In the lab, ZrN (Fm-3m) shows a volume of 11.99 Å³/atom (diffraction). With DFT (PBE), we obtain for cubic zirconium nitride an average volume per atom of 12 A^3/atom.
With Tersoff (force field), we obtain for Ge3Si13 (space group Cm) (ε_[100] = +2%, uniaxial) an energy difference ΔE with respect to the unstrained lattice of 4.141 meV atom⁻¹ and a tension-positive uniaxial stress of 3.230 GPa.
With DFT (PBE), we obtain for InGa3O6 (space group R3) (remark: without LO-TO splitting) a highest Γ-point phonon frequency of 626 cm^-1.
Calculations on Hf3W3Ga2 (space group R32) (+1% (0001) biaxial strain) with AM05 yield a calculated band gap of 0.0 eV.
Calculations on HfTi3O8 (space group C2/m) (+1.6% axial strain along [001] at fixed cross-section) with GFN1-xTB (tight binding) yield a harmonic average of the effective mass of holes over crystal directions of 0.827 m0, an energy difference ΔE with respect to the unstrained lattice of 1.445 meV atom⁻¹ and a tension-positive uniaxial stress of 2.985 GPa.
As measured, Ga2Te3 (defect zincblende, F-43m) has a band gap of 1.35 eV. With LAK, we obtain for Ga2Te3 (space group Cc) (remark: doubtful: the k-points may have missed a band edge, or a crossing of bands) a calculated band gap of 1.2 eV.
Calculations on Ba2HgFeS4 (space group P4/mmm) (-0.5% (110) biaxial strain) with SevenNet-l3i5 (machine-learned potential) yield an energy difference ΔE with respect to the unstrained lattice of 0.374 meV atom⁻¹ and a ⟨σ∥⟩ (tension positive) of -0.405 GPa.
When Ta2O5 (phase not stated) is measured, the band gap is 3.85 eV (crystalline). Calculations on Ta2O5 (space group C2/m) with PBE+U yield a calculated band gap of 2.2 eV.
In experiments on SnSe (Fm-3m), the volume is 27.27 Å³/atom (diffraction). Calculations on rock-salt SnSe (space group Fm-3m) with DFT (PBEsol) yield an average volume per atom of 26 A^3/atom.
With DFT (PBEsol), we obtain for MnCoPd (space group I4mm) (remark: doubtful) a ⟨dNN⟩ of 2.459 angstrom.
With DFT (PBEsol), we obtain for rock-salt tin antimonide (space group Fm-3m) (ε_[001] = -1%, uniaxial) (remark: without LO-TO splitting) a highest Γ-point phonon frequency of 104 cm^-1.
Calculations on WTi3O8 (space group C2/m) (+2.25% (010) biaxial strain) with SCAN yield a net magnetization of 0.1 μB per atom.